PbCd2S3 (C2/c) was studied in r2SCAN50, where its calculated direct band gap equals 4.012 eV.
Within r2SCAN+rVV10, CIN (P4/nmm) is found to have a calculated direct band gap of 4.661 eV.
Within DD-RSH-CAM, HgSb2SeSCl2 (Cm) (ε_biax = +2% in the (100) plane, all other strains zero) is found to have a calculated direct band gap of 2.307 eV.
As measured, MoTe2 (P63/mmc) has a smallest direct gap of 1.06 eV (roughly, as the A exciton's energy, at an unstated temperature, by spectroscopic ellipsometry, on exfoliated multilayer flakes). Within DFT (LDA), MoTe2 (P-6m2) (at 2 GPa) is found to have a calculated direct band gap of 1.097 eV.
In experiments on C (diamond, Fd-3m), the smallest direct gap is 7.3 eV. Within PBEsol+D3, lonsdaleite (carbon) is found to have a calculated direct band gap of 5.059 eV.
Within DFT-HSE06, Sr5Ge3O8 (I4mm) is found to have a calculated direct band gap of 2.527 eV and a median of the energy distribution of optical transitions of 6.956 eV.
Within DFT (LDA), LaY5Sc2O12 (P1) (at 3 GPa) is found to have a calculated direct band gap of 4.415 eV.
Mg2Al2S3Te2 (P-3m1) was studied in vdW-DF3-opt1, where its calculated direct band gap equals 2.833 eV.
PS (C2/m) (fixed AsS cell) was studied in HSE06+D3(BJ), where its calculated direct band gap equals 0.524 eV.
Within DFT-PBEsol, K4BeAsP (R3m) is found to have a calculated direct band gap of 1.084 eV.
Experimentally, LaScO3 (Pnma) has a band gap of 6.0 eV (onset of optical conductivity). LaScO3 (Imma) was studied in B1WC, where its calculated direct band gap equals 5.412 eV.
Within TPSSh, Rb4AgI5 (Immm) is found to have a calculated direct band gap of 3.318 eV.